C2H4BrN3 (P21/c): calculated and measured properties

### Volume
| source | value | notes |
|---|---|---|
| r2SCAN+rVV10 | 11.58 Å³/atom | calculated |
| measured | 12.22 Å³/atom | 291 K, diffraction |